Simulation summary

brookite TiO2 (space group Pbca) / GFN1-xTB (tight binding) / hole mass (harmonic mean over directions) 2.783 m_e [experiment: TiO2 (anatase, I41/amd): hole mass 0.8 m_e]
rhombohedral Tl3AsSe3 (space group #160), at 3 GPa / HSE06@PBE / calculated band gap 0.6 eV [experiment: Tl3AsSe3 (R3m) at ambient pressure: band gap 1.3 eV]
trigonal YGa3N4 (space group #156) / DFT-PBEsol / density 5.717 g/cm³ / mean distance to the nearest neighbour 1.979 Å / lattice constant a 3.308 Å / lattice constant c 10.86 Å / mean distance from the Y site to its 4 nearest neighbours 2.172 Å
Ge3Si (space group P3m1) / MACE-MPA-0 (machine-learned potential) / lowest optical phonon at the zone centre (negative if imaginary) 61.42 cm⁻¹
hexagonal W2AlC (space group #194), lattice parameters set to V2AlC values / DFT-r2SCAN / density of states within about 0.2 eV of the Fermi level 0.468 states/eV per atom
trigonal ordered Cd0.5Zn0.5O (space group #156), +1.5% equibiaxial strain in (0001), other strain components zero / HSEsol / calculated smallest direct gap 1.324 eV
monoclinic Sc3InAl2N6 (space group #5), under uniaxial strain of -3% in the [001] direction / rev-vdW-DF2 / hole mass (harmonic mean over directions) 0.517 m_e
wurtzite ZnS (space group #186), under uniaxial strain of +1.5% in the [1-100] direction / DFT-PBE / hole mass (harmonic mean over directions) 0.463 m_e / energy relative to the unstrained cell 1.096 meV/atom / uniaxial stress, positive in tension 1.317 GPa [experiment: unstrained ZnS (P63mc): hole mass 1.4 m_e (along c, top)]
orthorhombic MnFe4Co3 (space group #35) / MACE-MPA-0 (machine-learned potential) / volume 12 Å³ per atom
hexagonal LaH2F (space group #191), under uniaxial strain of +0.8% in the [11-20] direction / DFT (LDA) / energy relative to the unstrained cell 0.362 meV/atom / uniaxial stress, positive in tension 0.866 GPa
rhombohedral LiNO3 (space group #167) / PBE0@PBE / calculated smallest direct gap 6.402 eV
monoclinic PdCrO2 (space group #12), +3% uniaxial deformation along [010], cell otherwise fixed / revPBE / net magnetic moment 0.0 μB per atom
bcc Fe (space group Im-3m), +3% biaxial strain in the (111) plane / WC / density of states within about 0.2 eV of the Fermi level 0.933 states/eV per atom / mean Fermi velocity 4.091 10⁵ m/s / spin polarisation near the Fermi level 44.30 % / largest spin moment on one atom 2.161 μB [experiment: unstrained Fe (Im-3m): ordered moment 2.2 μB (for Fe, polarized neutron diffraction)]
trigonal GaAl2Sb3 (space group #156) / SevenNet-0 (machine-learned potential) / volume 30 Å³ per atom
zinc-blende BN / PBE+D3 / Poisson's ratio (Hill average) 0.117 / Vickers hardness (empirical estimate) 58.84 GPa / longitudinal speed of sound in a polycrystal 16.06 km/s / transverse speed of sound in a polycrystal 10.57 km/s / elastic Debye temperature 1906 K [experiment: Poisson's ratio 0.121 (cubic, 298 K, isotropic aggregate average from single-crystal elastic constants), Knoop hardness 4700 kgf/mm² (cubic, HK 50), longitudinal speed of sound 16 km/s (zinc blende, orientational average, inelastic X-ray scattering), transverse speed of sound 10780 m/s (zincblende, orientational average, from measured elastic moduli), Debye temperature 1700 K (zincblende, derived from infrared spectrum, infrared spectroscopy)]
cubic PdSiC (space group #216) / DFT-PBEsol / volume 13 Å³ per atom
orthorhombic CdHg2Te3 (space group #44), ε_biax = +2.4% in the (001) plane / DFT-PBEsol / volume 35 Å³ per atom
Ga6AlP7 (space group R3m), +3% uniaxial strain along [11-20] / GFN1-xTB (tight binding) / energy relative to the unstrained cell 6.006 meV/atom / uniaxial stress, positive in tension 2.818 GPa
MnAl2F9 (space group Cmcm) / DFT-r2SCAN / net magnetic moment 0.3 μB per atom
HfSeTe, sheet, +4.8% biaxial strain in its plane / DFT (LDA) (remark: without LO-TO splitting) / highest zone-center phonon frequency 192 cm⁻¹
tetragonal Cd7Si (space group #123), under uniaxial strain of +1% in the [001] direction / DFT-PBEsol / density of states within about 0.2 eV of the Fermi level 0.355 states/eV per atom / uniaxial stress, positive in tension 0.702 GPa
CdZnSn2O6 (space group R3), +1% biaxial strain in the (0001) plane, other dimensions held / PBE0@PBE / calculated band gap 3.2 eV
rhombohedral LuScB2S6 (space group #148) / revTPSS (remark: doubtful: the result may have an error that comes from the set-up or the analysis) / formation energy -1.2 eV per atom
monoclinic TaNb3As2P2 (space group #8) / MACE-MPA-0 (machine-learned potential) (remark: without LO-TO splitting) / highest zone-center phonon frequency 308 cm⁻¹